Crystal	Space group	Theory	Average volume per atom [Å³/atom]	lab value
eta-AuSn4	No. 68	PBE	26.3	AuSn4 (Aea2): volume 24.84 Å³/atom (diffraction)
HfTaNbC3	P3m1	PBEsol	11.4	-